- IrNiCu2 (Pmm2): MACE-MPA-0 (machine-learned potential) lowest optical-branch frequency at the BZ center (negative for an imaginary mode) 95.14 cm^-1
- HfTa2NbC4 (R3m): MACE-MPA-0 (machine-learned potential) lowest optical-branch frequency at the BZ center (negative for an imaginary mode) 87.81 cm^-1
- CsCl-type ZnEr: PBE lattice constant a 3.583 Å, crystallographic density Dx 8.400 g/cc, average nearest-neighbor distance 3.103 Å [experiment: a = 3.531 Å (CsCl type)]
- 2H-AgInO2 (P63/mmc), -3% biaxial strain parallel to (0001), zero out-of-plane strain: LDA (remark: without LO-TO splitting) top zone-centre optical mode 713 cm^-1 [experiment: unstrained AgInO2 (3-layer polytype, R-3m): highest zone-centre phonon 614 cm⁻¹ (powder, Raman)]
- ordered PdGe0.25Si0.75 (Pm): PET-OMat-S (machine-learned potential) (remark: without LO-TO splitting) top zone-centre optical mode 351 cm^-1
- Ba2HfPbO6 (P4/mmm): LDA (remark: doubtful) harmonic average of the effective mass of holes over crystal directions 0.571 m₀
- Sn3PbSi (R3m): LAK mean density of states in a window of roughly ±0.2 eV centred on EF 0.116 states/eV per atom
- MgGeO3 (P4mm): PBE+D3(BJ) (remark: without LO-TO splitting) top zone-centre optical mode 747 cm^-1 [experiment: MgGeO3 (R-3): highest zone-centre phonon 722 cm⁻¹ (powder, Raman and infrared spectroscopy)]
- CoSiO3 (R-3): r2SCAN maximum local spin moment 2.680 μB
- Ga2AlN3 (Imm2): PET-OMat-S (machine-learned potential) heat of formation -0.83 eV atom⁻¹
- Ru5Co (P-3m1), +3% biaxial strain parallel to (0001), zero out-of-plane strain: PBE net magnetic moment μ 0.21 μB per atom
- Sn3Ge3P8 (R-3m): PBE (remark: doubtful) heat of formation 0.23 eV atom⁻¹